DFT results

[HSE06+D3(BJ)] titanium molybdenum sulfide (Ti₂Mo₃S₁₀) (Cm) (remark: doubtful: it includes the strain energy of another functional's geometry): enthalpy of formation = -1.2 eV per atom
[DFT-PBEsol] lithium scandium iridium antimonide (LiScIrSb) (F4̄3m), (110) face, 4.5 Å thick film: work function φ = 2.8 eV
[BLYP] potassium sodium iridium hydride (K₂NaIrH₆) (Fm3̄m), Ti atom occupying an Ir lattice site, 1 in every 4 substituted: net magnetic moment of the simulation cell (spin only) = 1 Bohr magnetons, maximum site-projected spin moment = 0.773 Bohr magnetons
[vdW-DF3-opt1] intermetallic Sc₅Co₂Ag (Fmmm), Pd atom occupying an Ag lattice site, 1 in every 4 substituted: electronic DOS in a window of about ±0.4 eV centered on the Fermi energy = 0.990 states/eV per atom
[WC] (010)-oriented Pb₃S₂Se surface (P2₁/m), 9.0 Å thick film (remark: doubtful: it includes the strain energy of another functional's geometry): E_surf = 0.3 J m⁻²
[DFT-PBEsol] Hf2Si (I4/mcm), Co substituting for Hf, 1 in 16: substitution energy = 2.2 eV
[HISS+SOC] (112̄0)-oriented RbLiGeF₆ surface (P312), 5.2 Å thick film: conduction band minimum below the vacuum level = 2.0 eV
[DFT-PBEsol] Hg₂Zn₄S₅Se (P3m1), neutral Zn monovacancy (site 2 of 4), 36-atom cell, chemical potentials of the pure elements: defect formation enthalpy ΔH_f = 3.1 eV
[LAK] HfZr₂S₂Te₄ (Cm): calculated bandgap = 0.0 eV
[DFT-PBEsol] intermetallic TaPd₃ (P2₁/m): atomic volume = 15 Å^3/atom; vs experiment: TaPd3 (I4/mmm): volume 15.01 Å³/atom (diffraction)
[DFT-r2SCAN] (100)-oriented intermetallic Mn₂Pt₅Zn surface (Pbam), 8.1 Å thick film: E_surf = 2.1 J m⁻²
[DFT-PBEsol] (100)-oriented intermetallic Pd₃InSn₂ surface (Cmcm), 12.2 Å thick film: work function φ = 4.6 eV
[DFT-r2SCAN] Au₂ZnAt₄ (P4̄2m), Cd atom occupying a Zn lattice site, 1 in every 4 substituted: calculated largest energy gap near the Fermi level = 0.502 eV, calculated gap between the highest occupied and lowest unoccupied levels = 0.502 eV
[DFT-HSE06] InGaZnO4 (Cmcm): calculated largest energy gap near the Fermi level = 2.753 eV, calculated gap between the highest occupied and lowest unoccupied levels = 2.753 eV; vs experiment: InGaZnO4 (R-3m): band gap 3.27 eV (powder, optical gap)
[DFT-r2SCAN] cesium strontium niobium oxide (CsSr₂Nb₃O₁₀) (P4/mmm), neutral Sr monovacancy, 32-atom supercell (remark: doubtful): net magnetic moment of the simulation cell (spin only) = 2 Bohr magnetons
[r2SCAN+SOC] Hf₃NbCN₂ (Imm2), neutral Hf monovacancy (site 2 of 3), 35-atom cell, chemical potentials of the pure elements (remark: doubtful: it includes the strain energy of another functional's geometry): defect formation enthalpy ΔH_f = 2.8 eV
[DFT-PBEsol] B2 CoGa (Pm-3m), Ca substituting for Ga, 25% Ca: electronic DOS in a window of about ±0.4 eV centered on the Fermi energy = 0.630 states/eV per atom
[vdW-DF3-opt1] (010)-oriented BeZn₃SeTe₃ surface (Cm), 6.2 Å thick film (remark: doubtful: it includes the strain energy of another functional's geometry): E_surf = 0.4 J m⁻²
[DFT-r2SCAN] intermetallic MnPd₁₀ (C2/m): net spin moment = 0.7 μB/atom
[DFT-PBEsol] tantalum cobalt silicide (TaCoSi) (F4̄3m), vanadium atom occupying a Ta lattice site, 1 in every 8 substituted: substitution energy = 0.4 eV
[PET-OMAD-S (machine-learned potential)] intermetallic TiNbMoAl (P4mm), Si atom occupying an Al lattice site, 1 in every 8 substituted: substitution energy = -0.6 eV
[HISS] (100)-oriented intermetallic Fe₂Ir surface (C2/m), 16.7 Å thick film: work function φ = 4.1 eV
[MVS] lithium thorium bromide (Li₂ThBr₆) (P3̄1m), freestanding sheet, 1L: ionization energy = 8.2 eV
[DFT-r2SCAN] Hf2C (R-3m), (11-20) surface, 8.2 Å film: E_surf = 2.9 J m⁻²